With HSE06, we obtain for O-site F (next to 3 Bi) in Bi4 Mg1 O8 (P-1) (6.25% F doping) (remark: doubtful) a theoretical largest energy gap near the Fermi level of 0.798 eV.
With HISS, we obtain for a (110)-oriented film of La2 Sc1 (≈10 Å thick, La → Y substitution at the outermost La sites) a mean density of states in a window of roughly ±0.2 eV centred on EF of 1.288 states/eV per atom.
With HISS, we obtain for Cr2 Ge1 Se6 V1 (R3) (remark: doubtful: the cells may be in different spin or electronic states, so their differences needn't come from the stated change) a maximum local spin moment of 3.206 Bohr magnetons.
Calculations on the (010) surface of Cu1 Nb1 Sn1 (Pnma) (7.8 Å thick layer) with GGA-PBEsol yield an E_vac − EF of 4.28 eV.
Calculations on stannite-type Cu2HgSnSe4 with r²SCAN yield a volume of 24.7 Å³ per atom. Measurements on it find a volume of 24.25 Å³/atom (diffraction).
Calculations on a neutral vacant O site (next to 1 Ir) in Bi2 Ir1 Li1 O6 (R3) (calculated in a cell of 30 atoms) with r²SCAN yield a mean density of states in a window of roughly ±0.4 eV centred on EF of 0.420 states/eV per atom.
With rVV10, we obtain for a 2D sheet of Hf1 Se4 Te1 (C2/m) (2 ML) (remark: doubtful) an average electron effective mass of 0.14 m_e.
With GGA-PBEsol, we obtain for the (100) surface of Pt3 Ti1 (I4/mmm) (5.8 Å thick layer) a mean density of states in a window of roughly ±0.2 eV centred on EF of 1.067 states/eV per atom.
With HSE06, we obtain for the (110) surface of O4 Pb1 Zr1 (I4_1md) (12.3 Å thick layer) a theoretical electronic band gap of 2.58 eV.
Calculations on a neutral vacant Pt site (next to 10 Cu and 2 Ni) in Cu9 Ni3 Pt4 (Amm2) (32-site supercell, all Δμ = 0 relative to the elemental phases) with AM05 (remark: doubtful: it includes the strain energy of another functional's geometry) yield a formation energy of 2.35 eV.
With r²SCAN+rVV10, we obtain for the (101) surface of Cu1 Fe4 Rh5 (P4/mmm) (11.7 Å thick layer) a theoretical electronic band gap of 0.00 eV.
Calculations on the (100) surface of At2 Cs2 O1 Rb2 (I4/mmm) (5.7 Å thick layer) with HSE06 yield an average nearest-neighbour interatomic distance of 2.997 Å, an extent of the slab's atomic coordinates along the surface normal of 3.879 Å and a minimum distance between any two atoms of 2.644 Å.
With rVV10, we obtain for Nb2Pt2S6TeSe (Cm) a volume of 21.1 Å³ per atom.
With GGA-PBEsol, we obtain for Mg-site Pd (site 1 of 2) in Mg2 O4 Si1 (P-3m1) (site fraction 1/8) a total spin magnetic moment of the cell of 2 Bohr magnetons and a maximum local spin moment of 1.368 Bohr magnetons.
With GGA-PBEsol, we obtain for the (010) surface of As2 Cs1 In1 Mg1 (C2/m) (6.6 Å thick layer) an E_vac − EF of 3.77 eV.
With r²SCAN+D3(BJ)-ATM, we obtain for O-site N (next to 2 V and 1 W) in O4 V1 W1 (I4_1md) (4.17% N doping) a mean density of states in a window of roughly ±0.4 eV centred on EF of 0.345 states/eV per atom.
Calculations on Ni-site Pt (next to 4 Cu and 8 Ni) in Co3 Cu1 Ni4 (P4mm) (25% Pt doping) with r²SCAN yield a mean density of states in a window of roughly ±0.4 eV centred on EF of 0.964 states/eV per atom, a DOS spin polarization near EF of -67.15 %, a total spin magnetic moment of the cell of 8.089 Bohr magnetons and a maximum local spin moment of 2.042 Bohr magnetons.
Calculations on the (010) surface of Ba2 O4 Si1 (P2_1/m) (8.5 Å thick layer) with r²SCAN yield a γ_surf of 0.65 J m-2.
Calculations on Cs2TeI4 (I4/mmm) with r²SCAN+D3(BJ)-ATM yield an average electron effective mass of 0.55 m_e.
Calculations on Hf4PdGa (P4/mcc) with r²SCAN yield a mean density of states in a window of roughly ±0.4 eV centred on EF of 0.958 states/eV per atom.
With GGA-PBEsol, we obtain for the (10-10) surface of P1 Pd1 Sc1 (P-62m) (17.0 Å thick layer) an E_vac − EF of 3.02 eV.
Calculations on In2 Te3 (R-3c) with r²SCAN yield a mean density of states in a window of roughly ±0.2 eV centred on EF of 0.117 states/eV per atom.
With HSE06, we obtain for BeZnTe2 (I-42d) a theoretical electronic band gap of 2.77 eV.
With GGA-PBEsol, we obtain for Ni3 V1 (Pmmn) a mean density of states in a window of roughly ±0.2 eV centred on EF of 0.833 states/eV per atom, a Voigt–Reuss–Hill shear modulus of 96.12 GPa, an aggregate Young's modulus Y (VRH) of 254.7 GPa, a Hill-averaged Poisson ratio of 0.325, a longitudinal wave speed cL in a polycrystal of 6.507 km s⁻¹ and a transverse elastic wave velocity in the polycrystal of 3.314 km s⁻¹.